Computed values

| Crystal | Symmetry | System | Theory | Volume [Å³ per atom] | experiment |
|---|---|---|---|---|---|
| AsBiSe₂Zr₂ | No. 8 | - | PET-OMAD-S (machine-learned potential) | 22.0 | - |
| Ca2PdCuP2 | P-6m2 | - | PBEsol | 18.7 | - |
| C₆Ta₄TiV | No. 164 | - | MS-PBEl | 10.6 | - |
| ZnAu | R-3m | 2 + 2 superlattice | r²SCAN | 16.1 | ZnAu (Pm-3m): volume = 15.58 Å³/atom (diffraction) |
| Cd₄S₆SeZn₃ | No. 160 | under an applied pressure of 4 GPa | PBEsol | 21.5 | - |
| CuInAl3GaO8 | R3m | -0.5% biaxial strain in the (0001) plane | HSE06 | 10.1 | - |
| rock salt GeS | - | - | SG4 | 18.7 | GeS (Pnma): volume = 20.48 Å³/atom (diffraction) |
| TeZr | No. 129 | - | optB88-vdW | 26.6 | TeZr (P-6m2): volume = 23.63 Å³/atom (diffraction) |
| NiRhVW | No. 47 | - | PBEsol | 13.0 | - |
| AgBr₄CsCuLi | No. 5 | - | r²SCAN | 32.5 | - |
| Ca₃CoO₆ | No. 12 | - | r²SCAN | 12.1 | - |
| GeO₄Sn | No. 109 | - | r²SCAN0 | 10.4 | - |
| BaPdZn2 | R-3m | +3.6% biaxial strain in the (0001) plane | r²SCAN+SOC | 25.3 | - |
| AgRhRu₄ | No. 187 | - | PET-MAD-S 1.6 (machine-learned potential) | 14.1 | - |
| AlGaN₂ | No. 160 | +0.8% (0001) biaxial strain | PET-OMAD-S+D3(BJ) (machine-learned potential) | 10.9 | - |
| HfSe₂Te₂Zr | No. 6 | - | BEEF-vdW | 30.3 | - |
| NbPt₂ | No. 71 | +0.8% (001) biaxial strain | PBEsol | 15.7 | unstrained NbPt2 (Immm): volume = 15.60 Å³/atom (diffraction) |
| Hg₂Mg₄S₃Se₂Te | No. 5 | - | r²SCAN | 26.5 | - |
| BaSbAs | Amm2 | at 4.5 GPa | PET-MAD-S 1.6 (machine-learned potential) | 29.2 | - |
| GeSi₂ | No. 119 | -1% (001) biaxial strain | GFN1-xTB (tight binding) | 22.5 | - |
| P2Te2O7 | C2/m | - | BEEF-vdW | 17.1 | - |
| NbOsSb | No. 216 | - | PET-OMat-S (machine-learned potential) | 20.2 | - |
| PtTi₃Zn₂ | No. 164 | - | SOGGA11 | 16.3 | - |
| Ba₂CuGe₆Pt | No. 38 | - | PBEsol | 20.8 | - |
| enargite AsCu₃S₄ | - | - | MACE-MPA-0 (machine-learned potential) | 18.6 | volume = 18.37 Å³/atom (diffraction) |
| GaAl3BP5 | R3m | +1% biaxial strain in the (0001) plane | PET-OMat-S+D3(BJ) (machine-learned potential) | 18.7 | - |
| La3ScS4 | Pm-3m | - | HSE06 | 23.6 | - |
| Au₂CuInNi | No. 156 | - | LDA | 16.6 | - |
| rhombohedral graphite (C) | R-3m | +2% uniaxial strain along [11-20] | GFN1-xTB (tight binding) | 8.7 | unstrained C (R-3m): volume = 8.74 Å³/atom (diffraction) |
| Cd₄GeO₈Sn | No. 12 | +1.5% (010) biaxial strain | PBEsol | 13.5 | - |
| Co2NiAl | P4/mmm | - | HSE06 | 11.7 | - |
| CdHgSe₂ | No. 8 | +0.75% (001) biaxial strain | PET-MAD-S 1.6+D3(BJ) (machine-learned potential) | 29.0 | - |